First-principles data

Crystal  Symmetry  Case  Functional  Remark  Result  experiment
YMnCo4  F-43m  -  DFT-PBEsol  -  DOS within ~0.2 eV of EF 1.149 states/eV per atom; spin polarisation in the vicinity of the Fermi level -73.65 %; highest spin magnetic moment among all atomic sites 3.640 μB  -
AlAsGeSe  No. 156  -  MACE-MPA-0+D3(BJ) (machine-learned potential)  without LO-TO splitting  highest Γ-point phonon frequency 383 cm⁻¹  -
lutetium thallium indium chloride LuTl2InCl6  No. 146  -  DFT-HSE06  -  elastic stiffness coefficient c13 11.73 GPa; elastic stiffness coefficient c33 13.46 GPa; elastic stiffness coefficient c44 5.58 GPa; ν (Hill average) 0.376; polycrystalline longitudinal sound velocity 2.131 km s⁻¹; S-wave velocity of the polycrystalline material 0.950 km s⁻¹  -
magnesium zinc sulfide MgZn4S5  No. 166  -  optB86b-vdW+U  -  direction-averaged hole mass mh (harmonic mean) 0.633 mₑ  -
W2Mo2SiGe7  No. 107  -  r2SCAN+rVV10  -  DOS within ~0.4 eV of EF 0.194 states/eV per atom  -
Zn4SeS3F4  No. 1  -  DFT-PBEsol  -  bulk modulus K 16 GPa  -
Hf5Pt3 intermetallic  No. 115  [001] axis strained by +3%, remaining dimensions unchanged  DFT (LDA)  -  DOS within ~0.2 eV of EF 0.718 states/eV per atom; energy relative to the unstrained structure 17.48 meV atom⁻¹; applied uniaxial stress (σ > 0 for tension) 10.05 GPa  -
chalcopyrite CuInS2  -  (001) in-plane biaxial strain of +2%  SOGGA  -  cell volume per atom 20.8 A^3/atom  unstrained CuInS2 (I-42d): volume 21.04 Å³/atom (diffraction)